First-principles data

According to PET-OMAD-S (machine-learned potential), orthorhombic ZrSiO$_{4}$ (Cmmm) has a bulk modulus K of 244 GPa. When ZrSiO4 (I41/amd) is measured, the bulk modulus is 224.5 GPa (single crystal, isothermal).

According to PBE, cubic Ti$_{3}$TaC$_{4}$ (P$\bar{4}$3m) has a computed energy band gap of 0.0 eV.

At the PBEsol level, tetragonal ordered LiBa$_{0.5}$Sr$_{0.5}$Cl$_{3}$ (P4/mmm) shows an electron effective mass of 0.50 m0.

At the SevenNet-0 (machine-learned potential) level, KNbO3 (R-3) shows a ΔE (vs. R3m phase) of 19.87 meV atom⁻¹.